monoclinic GePN3 in P21 was studied in r²SCAN, where its lattice thermal conductivity κ_a at 300 K from r2SCAN BTE calculations equals 54.65 W/(m K), its r2SCAN lattice thermal conductivity κ_L in the b direction at 300 K from the phonon Boltzmann equation equals 64.45 W/(m K), its lattice contribution to the c-axis thermal conductivity at 300 K from Boltzmann transport theory at the r2SCAN level equals 51.98 W/(m K), its thermal-conductivity-weighted median phonon mean free path at 300 K from r2SCAN BTE calculations equals 374.1 nm, its isotopically pure average lattice thermal conductivity at 300 K (r2SCAN, BTE) equals 59.45 W/(m K) and its 4ph scattering rate Γ_4ph normalised by the total rate for heat-carrying modes at 300 K (BTE with r2SCAN force constants) equals 3.0 %.

Within r2SCAN+rVV10, BiO2 in C2/c is found to have a lattice thermal conductivity κ_a at 300 K from r2SCAN BTE calculations of 5.49 W/(m K), a r2SCAN lattice thermal conductivity κ_L in the b direction at 300 K from the phonon Boltzmann equation of 4.38 W/(m K), a lattice contribution to the c-axis thermal conductivity at 300 K from Boltzmann transport theory at the r2SCAN level of 5.75 W/(m K), a thermal-conductivity-weighted median phonon mean free path at 300 K from r2SCAN BTE calculations of 20.0 nm, an isotopically pure average lattice thermal conductivity at 300 K (r2SCAN, BTE) of 4.92 W/(m K) and a 4ph scattering rate Γ_4ph normalised by the total rate for heat-carrying modes at 300 K (BTE with r2SCAN force constants) of 8.4 %.

cubic ordered ZnSe0.25S0.75 in P-43m was studied in r2SCAN+rVV10, where its lattice thermal conductivity κ_a at 300 K from r2SCAN BTE calculations equals 21.72 W/(m K), its r2SCAN lattice thermal conductivity κ_L in the b direction at 300 K from the phonon Boltzmann equation equals 21.72 W/(m K), its lattice contribution to the c-axis thermal conductivity at 300 K from Boltzmann transport theory at the r2SCAN level equals 21.72 W/(m K), its thermal-conductivity-weighted median phonon mean free path at 300 K from r2SCAN BTE calculations equals 300.8 nm, its isotopically pure average lattice thermal conductivity at 300 K (r2SCAN, BTE) equals 23.09 W/(m K) and its 4ph scattering rate Γ_4ph normalised by the total rate for heat-carrying modes at 300 K (BTE with r2SCAN force constants) equals 15.3 %.

Within r²SCAN, tetragonal Zn2GeSe4 in I-42m is found to have a lattice thermal conductivity κ_a at 300 K from r2SCAN BTE calculations of 5.64 W/(m K), a r2SCAN lattice thermal conductivity κ_L in the b direction at 300 K from the phonon Boltzmann equation of 5.64 W/(m K), a lattice contribution to the c-axis thermal conductivity at 300 K from Boltzmann transport theory at the r2SCAN level of 9.22 W/(m K), a thermal-conductivity-weighted median phonon mean free path at 300 K from r2SCAN BTE calculations of 86.5 nm, an isotopically pure average lattice thermal conductivity at 300 K (r2SCAN, BTE) of 7.04 W/(m K) and a 4ph scattering rate Γ_4ph normalised by the total rate for heat-carrying modes at 300 K (BTE with r2SCAN force constants) of 9.4 %.

Within r2SCAN+rVV10, 1T-hafnium disulfide in P-3m1 is found to have a lattice thermal conductivity κ_a at 300 K from r2SCAN BTE calculations of 18.95 W/(m K), a r2SCAN lattice thermal conductivity κ_L in the b direction at 300 K from the phonon Boltzmann equation of 18.95 W/(m K), a lattice contribution to the c-axis thermal conductivity at 300 K from Boltzmann transport theory at the r2SCAN level of 2.96 W/(m K), a thermal-conductivity-weighted median phonon mean free path at 300 K from r2SCAN BTE calculations of 90.7 nm, an isotopically pure average lattice thermal conductivity at 300 K (r2SCAN, BTE) of 13.71 W/(m K) and a 4ph scattering rate Γ_4ph normalised by the total rate for heat-carrying modes at 300 K (BTE with r2SCAN force constants) of 6.1 %.

Within r2SCAN+rVV10, SrBi2Te4 in R-3m is found to have a lattice thermal conductivity κ_a at 300 K from r2SCAN BTE calculations of 2.36 W/(m K), a r2SCAN lattice thermal conductivity κ_L in the b direction at 300 K from the phonon Boltzmann equation of 2.36 W/(m K), a lattice contribution to the c-axis thermal conductivity at 300 K from Boltzmann transport theory at the r2SCAN level of 0.81 W/(m K), a thermal-conductivity-weighted median phonon mean free path at 300 K from r2SCAN BTE calculations of 28.3 nm, an isotopically pure average lattice thermal conductivity at 300 K (r2SCAN, BTE) of 1.85 W/(m K) and a 4ph scattering rate Γ_4ph normalised by the total rate for heat-carrying modes at 300 K (BTE with r2SCAN force constants) of 8.0 %.

SrLa2Se4 in I-42d was studied in r2SCAN+rVV10, where its lattice thermal conductivity κ_a at 300 K from r2SCAN BTE calculations equals 1.75 W/(m K), its r2SCAN lattice thermal conductivity κ_L in the b direction at 300 K from the phonon Boltzmann equation equals 1.75 W/(m K), its lattice contribution to the c-axis thermal conductivity at 300 K from Boltzmann transport theory at the r2SCAN level equals 1.79 W/(m K), its thermal-conductivity-weighted median phonon mean free path at 300 K from r2SCAN BTE calculations equals 12.4 nm, its isotopically pure average lattice thermal conductivity at 300 K (r2SCAN, BTE) equals 1.79 W/(m K) and its 4ph scattering rate Γ_4ph normalised by the total rate for heat-carrying modes at 300 K (BTE with r2SCAN force constants) equals 7.0 %.

orthorhombic ordered MgGe0.5Si0.5N2 in Pmn21 was studied in r²SCAN, where its lattice thermal conductivity κ_a at 300 K from r2SCAN BTE calculations equals 75.03 W/(m K), its r2SCAN lattice thermal conductivity κ_L in the b direction at 300 K from the phonon Boltzmann equation equals 44.95 W/(m K), its lattice contribution to the c-axis thermal conductivity at 300 K from Boltzmann transport theory at the r2SCAN level equals 70.45 W/(m K), its thermal-conductivity-weighted median phonon mean free path at 300 K from r2SCAN BTE calculations equals 249.8 nm, its isotopically pure average lattice thermal conductivity at 300 K (r2SCAN, BTE) equals 68.80 W/(m K) and its 4ph scattering rate Γ_4ph normalised by the total rate for heat-carrying modes at 300 K (BTE with r2SCAN force constants) equals 1.7 %.

Within r2SCAN+rVV10, rhombohedral ordered In0.5Ga0.5As0.5P0.5 in R3m is found to have a lattice thermal conductivity κ_a at 300 K from r2SCAN BTE calculations of 22.57 W/(m K), a r2SCAN lattice thermal conductivity κ_L in the b direction at 300 K from the phonon Boltzmann equation of 22.57 W/(m K), a lattice contribution to the c-axis thermal conductivity at 300 K from Boltzmann transport theory at the r2SCAN level of 20.34 W/(m K), a thermal-conductivity-weighted median phonon mean free path at 300 K from r2SCAN BTE calculations of 238.6 nm, an isotopically pure average lattice thermal conductivity at 300 K (r2SCAN, BTE) of 22.01 W/(m K) and a 4ph scattering rate Γ_4ph normalised by the total rate for heat-carrying modes at 300 K (BTE with r2SCAN force constants) of 14.3 %.

Within r2SCAN+rVV10, Mg2SnGeAs4 in I-4 is found to have a lattice thermal conductivity κ_a at 300 K from r2SCAN BTE calculations of 12.32 W/(m K), a r2SCAN lattice thermal conductivity κ_L in the b direction at 300 K from the phonon Boltzmann equation of 12.32 W/(m K), a lattice contribution to the c-axis thermal conductivity at 300 K from Boltzmann transport theory at the r2SCAN level of 13.20 W/(m K), a thermal-conductivity-weighted median phonon mean free path at 300 K from r2SCAN BTE calculations of 207.0 nm, an isotopically pure average lattice thermal conductivity at 300 K (r2SCAN, BTE) of 12.89 W/(m K) and a 4ph scattering rate Γ_4ph normalised by the total rate for heat-carrying modes at 300 K (BTE with r2SCAN force constants) of 9.8 %.

Li7TaO6 in R3 was studied in r²SCAN, where its lattice thermal conductivity κ_a at 300 K from r2SCAN BTE calculations equals 3.36 W/(m K), its r2SCAN lattice thermal conductivity κ_L in the b direction at 300 K from the phonon Boltzmann equation equals 3.36 W/(m K), its lattice contribution to the c-axis thermal conductivity at 300 K from Boltzmann transport theory at the r2SCAN level equals 4.65 W/(m K), its thermal-conductivity-weighted median phonon mean free path at 300 K from r2SCAN BTE calculations equals 27.3 nm, its isotopically pure average lattice thermal conductivity at 300 K (r2SCAN, BTE) equals 3.80 W/(m K) and its 4ph scattering rate Γ_4ph normalised by the total rate for heat-carrying modes at 300 K (BTE with r2SCAN force constants) equals 7.3 %.

BaCu2Te2 in Pnma was studied in r2SCAN+rVV10, where its lattice thermal conductivity κ_a at 300 K from r2SCAN BTE calculations equals 0.39 W/(m K), its r2SCAN lattice thermal conductivity κ_L in the b direction at 300 K from the phonon Boltzmann equation equals 0.61 W/(m K), its lattice contribution to the c-axis thermal conductivity at 300 K from Boltzmann transport theory at the r2SCAN level equals 0.51 W/(m K), its thermal-conductivity-weighted median phonon mean free path at 300 K from r2SCAN BTE calculations equals 2.6 nm, its isotopically pure average lattice thermal conductivity at 300 K (r2SCAN, BTE) equals 0.50 W/(m K) and its 4ph scattering rate Γ_4ph normalised by the total rate for heat-carrying modes at 300 K (BTE with r2SCAN force constants) equals 31.3 %. Measurements on it find a thermal conductivity of 2.3 W/(m K) (α-BaCu2S2 type, 300 K, as-prepared, degenerate semiconductor) and a thermal conductivity of 2.3 W/(m K) (300 K, as-prepared, degenerate semiconductor, probably Cu-deficient).

Within r²SCAN, aluminum antimonide (AlSb) is found to have a lattice thermal conductivity κ_a at 300 K from r2SCAN BTE calculations of 61.27 W/(m K), a r2SCAN lattice thermal conductivity κ_L in the b direction at 300 K from the phonon Boltzmann equation of 61.27 W/(m K), a lattice contribution to the c-axis thermal conductivity at 300 K from Boltzmann transport theory at the r2SCAN level of 61.27 W/(m K), a thermal-conductivity-weighted median phonon mean free path at 300 K from r2SCAN BTE calculations of 344.5 nm, an isotopically pure average lattice thermal conductivity at 300 K (r2SCAN, BTE) of 64.79 W/(m K) and a 4ph scattering rate Γ_4ph normalised by the total rate for heat-carrying modes at 300 K (BTE with r2SCAN force constants) of 23.7 %. In experiments on AlSb (F-43m), the thermal conductivity is 56 W/(m K) (300 K) and the thermal conductivity is 0.57 W/(cm K) (300 K, lattice part).

zinc-blende cadmium sulfide was studied in r2SCAN+rVV10, where its lattice thermal conductivity κ_a at 300 K from r2SCAN BTE calculations equals 12.69 W/(m K), its r2SCAN lattice thermal conductivity κ_L in the b direction at 300 K from the phonon Boltzmann equation equals 12.69 W/(m K), its lattice contribution to the c-axis thermal conductivity at 300 K from Boltzmann transport theory at the r2SCAN level equals 12.69 W/(m K), its thermal-conductivity-weighted median phonon mean free path at 300 K from r2SCAN BTE calculations equals 132.2 nm, its isotopically pure average lattice thermal conductivity at 300 K (r2SCAN, BTE) equals 13.35 W/(m K) and its 4ph scattering rate Γ_4ph normalised by the total rate for heat-carrying modes at 300 K (BTE with r2SCAN force constants) equals 36.0 %. Experimentally, CdS (greenockite, P63mc) has a thermal conductivity of 14 W/(m K) (in the basal plane). Experimentally, CdS (wurtzite, P63mc) has a thermal conductivity of 0.2 W/(cm K) (along c).

Within r²SCAN, triclinic Sr3Ga4O9 in P-1 is found to have a lattice thermal conductivity κ_a at 300 K from r2SCAN BTE calculations of 1.88 W/(m K), a r2SCAN lattice thermal conductivity κ_L in the b direction at 300 K from the phonon Boltzmann equation of 2.32 W/(m K), a lattice contribution to the c-axis thermal conductivity at 300 K from Boltzmann transport theory at the r2SCAN level of 2.26 W/(m K), a thermal-conductivity-weighted median phonon mean free path at 300 K from r2SCAN BTE calculations of 23.9 nm, an isotopically pure average lattice thermal conductivity at 300 K (r2SCAN, BTE) of 2.14 W/(m K) and a 4ph scattering rate Γ_4ph normalised by the total rate for heat-carrying modes at 300 K (BTE with r2SCAN force constants) of 18.7 %.

orthorhombic ordered Sr0.75Ca0.25O in Cmmm was studied in r²SCAN, where its lattice thermal conductivity κ_a at 300 K from r2SCAN BTE calculations equals 7.08 W/(m K), its r2SCAN lattice thermal conductivity κ_L in the b direction at 300 K from the phonon Boltzmann equation equals 6.28 W/(m K), its lattice contribution to the c-axis thermal conductivity at 300 K from Boltzmann transport theory at the r2SCAN level equals 7.37 W/(m K), its thermal-conductivity-weighted median phonon mean free path at 300 K from r2SCAN BTE calculations equals 51.0 nm, its isotopically pure average lattice thermal conductivity at 300 K (r2SCAN, BTE) equals 6.93 W/(m K) and its 4ph scattering rate Γ_4ph normalised by the total rate for heat-carrying modes at 300 K (BTE with r2SCAN force constants) equals 10.0 %.

Within r2SCAN+rVV10, rhombohedral ordered PbSe0.5S0.5 in R-3m is found to have a lattice thermal conductivity κ_a at 300 K from r2SCAN BTE calculations of 1.35 W/(m K), a r2SCAN lattice thermal conductivity κ_L in the b direction at 300 K from the phonon Boltzmann equation of 1.35 W/(m K), a lattice contribution to the c-axis thermal conductivity at 300 K from Boltzmann transport theory at the r2SCAN level of 1.42 W/(m K), a thermal-conductivity-weighted median phonon mean free path at 300 K from r2SCAN BTE calculations of 3.6 nm, an isotopically pure average lattice thermal conductivity at 300 K (r2SCAN, BTE) of 1.38 W/(m K) and a 4ph scattering rate Γ_4ph normalised by the total rate for heat-carrying modes at 300 K (BTE with r2SCAN force constants) of 19.1 %.

Zn3Se2S in Cc was studied in r²SCAN, where its lattice thermal conductivity κ_a at 300 K from r2SCAN BTE calculations equals 15.43 W/(m K), its r2SCAN lattice thermal conductivity κ_L in the b direction at 300 K from the phonon Boltzmann equation equals 13.85 W/(m K), its lattice contribution to the c-axis thermal conductivity at 300 K from Boltzmann transport theory at the r2SCAN level equals 15.15 W/(m K), its thermal-conductivity-weighted median phonon mean free path at 300 K from r2SCAN BTE calculations equals 225.5 nm, its isotopically pure average lattice thermal conductivity at 300 K (r2SCAN, BTE) equals 15.25 W/(m K) and its 4ph scattering rate Γ_4ph normalised by the total rate for heat-carrying modes at 300 K (BTE with r2SCAN force constants) equals 12.8 %.

Within r2SCAN+D4, orthorhombic silicon monoselenide (SiSe) in Pnma is found to have a lattice thermal conductivity κ_a at 300 K from r2SCAN BTE calculations of 0.98 W/(m K), a r2SCAN lattice thermal conductivity κ_L in the b direction at 300 K from the phonon Boltzmann equation of 7.40 W/(m K), a lattice contribution to the c-axis thermal conductivity at 300 K from Boltzmann transport theory at the r2SCAN level of 2.39 W/(m K), a 4ph scattering rate Γ_4ph normalised by the total rate for heat-carrying modes at 300 K (BTE with r2SCAN force constants) of 18.0 %, a thermal-conductivity-weighted median phonon mean free path at 300 K from r2SCAN BTE calculations of 10.2 nm and an isotopically pure average lattice thermal conductivity at 300 K (r2SCAN, BTE) of 3.67 W/(m K).

Mg3WN4 in Pmn21 was studied in r²SCAN, where its lattice thermal conductivity κ_a at 300 K from r2SCAN BTE calculations equals 38.73 W/(m K), its r2SCAN lattice thermal conductivity κ_L in the b direction at 300 K from the phonon Boltzmann equation equals 31.51 W/(m K), its lattice contribution to the c-axis thermal conductivity at 300 K from Boltzmann transport theory at the r2SCAN level equals 41.66 W/(m K), its thermal-conductivity-weighted median phonon mean free path at 300 K from r2SCAN BTE calculations equals 205.5 nm, its isotopically pure average lattice thermal conductivity at 300 K (r2SCAN, BTE) equals 38.70 W/(m K) and its 4ph scattering rate Γ_4ph normalised by the total rate for heat-carrying modes at 300 K (BTE with r2SCAN force constants) equals 2.3 %.

Within r²SCAN, orthorhombic Ga2SnO4F2 in Pnma is found to have a lattice thermal conductivity κ_a at 300 K from r2SCAN BTE calculations of 5.59 W/(m K), a r2SCAN lattice thermal conductivity κ_L in the b direction at 300 K from the phonon Boltzmann equation of 6.56 W/(m K), a lattice contribution to the c-axis thermal conductivity at 300 K from Boltzmann transport theory at the r2SCAN level of 5.48 W/(m K), a thermal-conductivity-weighted median phonon mean free path at 300 K from r2SCAN BTE calculations of 49.0 nm, an isotopically pure average lattice thermal conductivity at 300 K (r2SCAN, BTE) of 5.94 W/(m K) and a 4ph scattering rate Γ_4ph normalised by the total rate for heat-carrying modes at 300 K (BTE with r2SCAN force constants) of 4.3 %.

Within r²SCAN, tetragonal K2HgSnTe4 in I-42m is found to have a lattice thermal conductivity κ_a at 300 K from r2SCAN BTE calculations of 0.41 W/(m K), a r2SCAN lattice thermal conductivity κ_L in the b direction at 300 K from the phonon Boltzmann equation of 0.41 W/(m K), a lattice contribution to the c-axis thermal conductivity at 300 K from Boltzmann transport theory at the r2SCAN level of 1.03 W/(m K), a thermal-conductivity-weighted median phonon mean free path at 300 K from r2SCAN BTE calculations of 12.0 nm, an isotopically pure average lattice thermal conductivity at 300 K (r2SCAN, BTE) of 0.62 W/(m K) and a 4ph scattering rate Γ_4ph normalised by the total rate for heat-carrying modes at 300 K (BTE with r2SCAN force constants) of 13.0 %.

Within r²SCAN, double perovskite NiMnSc2O6 (remark: without scattering by spins) is found to have a lattice thermal conductivity κ_a at 300 K from r2SCAN BTE calculations of 4.84 W/(m K), a r2SCAN lattice thermal conductivity κ_L in the b direction at 300 K from the phonon Boltzmann equation of 4.93 W/(m K), a lattice contribution to the c-axis thermal conductivity at 300 K from Boltzmann transport theory at the r2SCAN level of 4.42 W/(m K), an isotopically pure average lattice thermal conductivity at 300 K (r2SCAN, BTE) of 4.76 W/(m K) and a largest principal value of the r2SCAN BTE lattice thermal conductivity tensor at 300 K of 4.93 W/(m K).

Within r2SCAN+rVV10, MgCd3Te4 in Amm2 is found to have a lattice thermal conductivity κ_a at 300 K from r2SCAN BTE calculations of 4.15 W/(m K), a r2SCAN lattice thermal conductivity κ_L in the b direction at 300 K from the phonon Boltzmann equation of 3.69 W/(m K), a lattice contribution to the c-axis thermal conductivity at 300 K from Boltzmann transport theory at the r2SCAN level of 3.93 W/(m K), a thermal-conductivity-weighted median phonon mean free path at 300 K from r2SCAN BTE calculations of 106.5 nm, an isotopically pure average lattice thermal conductivity at 300 K (r2SCAN, BTE) of 3.97 W/(m K) and a 4ph scattering rate Γ_4ph normalised by the total rate for heat-carrying modes at 300 K (BTE with r2SCAN force constants) of 31.2 %.